{"formula": "CdCl2 (cadmium chloride)", "case": "nanosheet, two layers, parallel, Cl over Cl", "xc": "PBE+D3(BJ)", "lattice constant a [Å]": 3.843, "mean distance to the nearest neighbour [Å]": 2.654, "height between the outermost atoms [Å]": 9.453, "spacing of the two layers' centres [Å]": 6.538}
{"formula": "bcc chromium", "xc": "DFT (PBEsol)", "lattice constant a [Å]": 2.812, "density [g/cm³]": 7.765, "mean distance to the nearest neighbour [Å]": 2.435, "mean distance from Cr to its 8 nearest neighbours [Å]": 2.435, "experiment": "a = 2.87 Å (bcc, 298 K), density 7.2 g/cm³ (bcc, 293 K)"}
{"formula": "FeB-type TiSi", "sg": "Pnma", "xc": "r2SCAN meta-GGA", "lattice constant a [Å]": 6.510, "lattice constant b [Å]": 3.633, "lattice constant c [Å]": 4.992, "density [g/cm³]": 4.273, "mean distance to the nearest neighbour [Å]": 2.477, "mean distance from Ti to its 7 nearest neighbours [Å]": 2.620, "experiment": "a = 6.55, b = 3.64, c = 4.99 Å (published cell of synthetic TiSi, on the paper's own axes), density 4.21 g/cm³ (X-ray)"}
{"formula": "LaYCl6", "sg": "P-6, no. 174", "xc": "DFT (PBEsol)", "lattice constant a [Å]": 7.356, "lattice constant c [Å]": 4.156, "density [g/cm³]": 3.755, "mean distance to the nearest neighbour [Å]": 2.834, "mean distance from Cl to its 3 nearest neighbours [Å]": 2.863}